We ran TM on Sb substituting for Te (next to 1 Pt and 2 V) in a sheet of PtV2Te6 (1 in 18) and found that its work function Φ is 4.93 eV. Experiment gives Cs1 Gd1 S2 (P63/mmc) a = 4.111 Å. We ran DFT (PBEsol) on Cs1 Gd1 S2 (P6₃/mmc) and found that its a is 4.080 Å and its unit-cell parameter c is 15.81 Å. When Ba1 Ca2 In2 Mg2 (R-3m) is calculated with HSE06 hybrid DFT, the calculated band gap E_g is 0.00 eV. When the point defect Re_Ge in Ge2 Hf3 (P4/mbm) (1 of 12 replaced) is calculated with HSEsol, the electronic density of states near the Fermi level (within about 0.4 eV) is 0.471 states/eV per atom. We ran DFT (PBEsol) on the neutral point defect V_S in La3 S2 Se1 (P-3m1) (vs. pure elements, 24 atoms/cell) and found that its defect formation energy is 4.90 eV. When a neutral In vacancy (next to 4 P) in In2Al6P5As3 (P3m1) (64-atom cell) is calculated with SCAN (remark: doubtful), the cell spin magnetic moment is 1.072 μ_B. We ran HSE06 hybrid DFT on the (100) ordered CdSe₀.₈Te₀.₂ surface (I-4) (4.9 Å slab) and found that its nearest-neighbor distance averaged over all atoms is 2.544 Å, its separation of the film's two opposite outermost atomic planes is 4.101 Å and its min. internuclear distance is 2.478 Å. We ran HSE06 hybrid DFT on the neutral point defect V_Cu (site 1 of 2) in Cu2 In2 S6 Si1 (Cc) (44-atom simulation cell) (remark: doubtful) and found that its cell spin magnetic moment is 1 μ_B. We ran HSE06 hybrid DFT on the point defect Ge_Co (site 1 of 2) in orthorhombic dicobalt silicide (1 of 16 replaced) (remark: doubtful) and found that its energy of substitution is 0.67 eV. We ran DFT (PBEsol) on the (100) Ag8 In1 surface (I4/mmm) (17.3 Å slab) (remark: doubtful) and found that its electronic density of states near the Fermi level (within about 0.2 eV) is 0.261 states/eV per atom. When the (001) ordered Sn₀.₅Ge₀.₅O₂ surface (Pmmm) (9.8 Å slab) is calculated with BEEF-vdW (remark: doubtful: it includes the strain energy of another functional's geometry), the surface energy γ is 1.05 J/m². When Bi2 Ti4 V1 (I4/mcm) is calculated with HSE06 hybrid DFT, the calculated band gap E_g is 0.00 eV.